## ferroelectric LiNbO3 (space group R3c)
RPBE results
average volume per atom: 11 A^3/atom
measured: volume 10.63 Å³/atom (293 K, diffraction)

## ErPt2 (space group Fd-3m)
r2SCAN+rVV10 results
average volume per atom: 18 A^3/atom
measured: volume 18.11 Å³/atom (diffraction)